Compound & Space group & Case & Method & Remark & Result & experiment \\
\hline
rhombohedral CuGaGe2O6 & R3, No. 146 & on the lattice of CuGaSn2O6 & r²SCAN & - & lowest ω_opt(Γ) (< 0 if imaginary) 86.15 cm^-1 & - \\
Cu2ZnGeS2Se2 & Fmm2 & - & B3LYP & - & theoretical band gap 1.3 eV & Cu2ZnGeS2Se2 (alloy, I-4): band gap = 1.69 eV (film, external quantum efficiency edge) \\
WGe2 & I4/mmm & +0.75% uniaxial strain along [100] & PBEsol & without LO-TO splitting & ω_max(Γ) 269 cm^-1 & - \\
InAuSn & F-43m & - & HSE06 & - & theoretical band gap 0.0 eV & - \\
tetragonal LaTaN2Te & P4mm, No. 99 & - & PET-OMat-S (machine-learned potential) & - & lowest ω_opt(Γ) (< 0 if imaginary) 75.96 cm^-1 & - \\
orthorhombic Ge7C & Amm2, No. 38 & +1.6% biaxial strain in the (001) plane, other dimensions held & GFN1-xTB (tight binding) & - & near-Fermi-level density of states (DOS, window half-width ≈ 0.2 eV) 0.155 states/eV per atom; ΔE vs. the undeformed cell 6.336 meV atom⁻¹; average in-plane stress (tensile positive) 2.852 GPa & - \\
rhombohedral NaIBr6 & R-3, No. 148 & - & vdW-DF-C09 & without LO-TO splitting & ω_max(Γ) 205 cm^-1 & - \\
monoclinic iron chromium sulfide FeCr2S4 & C2/m, No. 12 & -2.4% biaxial strain in the (001) plane, other dimensions held & SevenNet-0 (machine-learned potential) & - & ΔE vs. the undeformed cell 7.465 meV atom⁻¹; average in-plane stress (tensile positive) -4.044 GPa & - \\